At the r²SCAN level, Mn incorporated on the Mg sublattice (Mn_Mg) in Ag₄Al₃Ca₂Mg (space group #115) (1 in 4) shows a cell length a of 4.387 angstrom, a c-axis length of 11.03 angstrom, an average distance from the dopant site to its 4 nearest neighbors of 2.688 angstrom and a relative variation of the volume per atom of -0.558 %. According to r²SCAN, a (112̄0)-oriented surface of Al₃Cu (space group #166) (4.2 Å film) has a specific surface energy of 1.20 J/m2. At the HSE06 level, a (001)-oriented surface of GeMn₄S₈ (space group #216) (4.6 Å film) shows an ionisation energy of 6.19 eV. At the r²SCAN level, a substitutional Y atom (Y_V) in bcc V (1 in 32) shows an energy of substitution of 2.66 eV. At the r²SCAN level, Co4V2Si3Ge (space group Amm2) shows a calculated electronic band gap of 0.00 eV. According to r2SCAN+rVV10, AlAsCdS (space group #160) has a calculated electronic band gap of 1.68 eV. According to r²SCAN, the (100) surface of ZrTi2In5 (space group I4/mmm) (4.3 Å film) has a specific surface energy of 1.27 J/m2. According to HISS, a sheet of PbSnSSe (space group Pm) (2 layers) (remark: doubtful) has an ionisation energy of 5.50 eV. According to PBEsol, Te substituting for Sb (next to 4 Ga) in Ga2AlSb3 (space group P31m) (1 in 18) (remark: doubtful) has an energy of substitution of 0.16 eV. According to r²SCAN, Zn incorporated on the Al sublattice (Zn_Al) in AlAuLu (space group #157) (1 in 9) has an energy of substitution of 0.47 eV. According to LDA, the (11-20) surface of CsLiHgF6 (space group P312) (8.2 Å film) (remark: doubtful: the cells may differ in a second way, such as a distortion that only some of them made, so their differences needn't come from the stated change) has an ionisation energy of 7.74 eV. According to r²SCAN, Na₂O₁₃Ti₆ (space group #12) has a cell length a of 15.10 angstrom, a cell length b of 3.726 angstrom and a c-axis length of 9.203 angstrom. When bulk BiSb3Te6 (alloy, R-3m) is measured, the band gap is 0.17 eV (FTIR absorption edge). According to HSE06, a (100)-oriented surface of BiSb₃Te₆ (space group #44) (4.3 Å film) has a calculated electronic band gap of 0.00 eV. At the SOGGA level, Li₅Lu (space group #12) shows a DOS within ~0.4 eV of EF of 0.648 states/eV per atom. At the HSE06 level, the (001) surface of Sn2Se3 (space group Pnma) (14.3 Å film) shows an ionisation energy of 5.51 eV. According to PBEsol, Nb₃O₁₂Ta₅ (space group #1) has an orientationally averaged effective hole mass (harmonic average) of 2.358 mₑ and a ΔH_mix relative to Nb₂O₃ (R3̄) and Ta₂O₃ (R3̄) of -20.86 meV atom⁻¹. According to optB86b-vdW, P incorporated on the Ge sublattice (P_Ge) in GeMgSr (space group #62) (1 in 8) has a calculated HOMO-LUMO energy gap ΔEHL of 0.000 eV. At the r²SCAN level, AgGa₄Ir₃La₂ (space group #115) shows a cell length a of 4.311 angstrom and a c-axis length of 10.44 angstrom. According to r²SCAN, Zn incorporated on the Cu sublattice (Zn_Cu) in Co₂CuMnN (space group #10) (1 in 6) (remark: doubtful) has an energy of substitution of -0.37 eV. According to HSE06, a (10-10) film of CsMo₂O₈V (about 15 Å thick, with Cr for the outermost Mo) (remark: doubtful) has a conduction band minimum below the vacuum level of 4.75 eV. According to PBEsol, a (100)-oriented surface of N₅Sn₂Ti₃ (space group #12) (15.0 Å film) has an average nearest-neighbour interatomic distance of 2.008 angstrom, a film thickness t from the outermost nuclear positions of 16.37 angstrom and a smallest interatomic separation of 1.871 angstrom. According to SevenNet-0 (machine-learned potential), a (100)-oriented surface of Al₂PdTi₃ (space group #65) (3.8 Å film) has a specific surface energy of 1.74 J/m2. At the r²SCAN level, Fe substituting for W in WAs2 (space group C2/m) (1 in 12) shows an energy of substitution of 0.81 eV. According to PBEsol, the (11-20) surface of Np2NSb (space group R-3m) (5.0 Å film) has an average nearest-neighbour interatomic distance of 2.492 angstrom, a film thickness t from the outermost nuclear positions of 3.770 angstrom and a smallest interatomic separation of 2.220 angstrom. At the rVV10 level, a neutral Hf vacancy (4-fold site) in Hf3ZrS5Te3 (space group Pm) (24-atom cell) (remark: doubtful) shows a total spin moment ms of the cell of 0.225 μB and a highest spin magnetic moment among all atomic sites of 0.048 μB. When Ba2S4Si (orthorhombic, Pnma) is measured, the density is 3.88 g/cm³ (direct density measurement). According to r²SCAN, Ba₂S₄Si (space group #40) has a cell length a of 10.15 angstrom, a cell length b of 10.65 angstrom, a c-axis length of 7.405 angstrom, a calculated density of 3.578 g/cm^3, an average nearest-neighbour interatomic distance of 2.382 angstrom and an avg. NN distance (S) of 2.138 angstrom. According to r²SCAN, Ca₄CoNi₃O₄ (space group #69) (remark: doubtful: it includes the strain energy of another functional's geometry) has a formation energy per atom of -1.55 eV per atom. According to PET-MAD-S 1.6 (machine-learned potential), a (101̄0)-oriented surface of LiRhSe₂ (space group #164) (9.8 Å film) has a specific surface energy of 0.79 J/m2. According to r²SCAN, the (010) surface of TiGeN2O (space group Cc) (6.0 Å film) has an ionisation energy of 5.56 eV. According to r²SCAN, a neutral Rh antisite on the Sb site (Rh_Sb) in GaRhSb (space group #216) (24-atom cell) has a DOS within ~0.4 eV of EF of 0.445 states/eV per atom. According to HSE06, a (11-20) film of Cl₂HRb₃ (about 9 Å thick ({110} on the underlying cubic axes), with Tl for the outermost Rb) has a calculated electronic band gap of 3.72 eV. At the LDA level, a sheet of Sb6S2Se2Te5 (space group C2/m) (1 layer) (remark: doubtful: it includes the strain energy of another functional's geometry) shows a formation energy per atom of -0.14 eV per atom.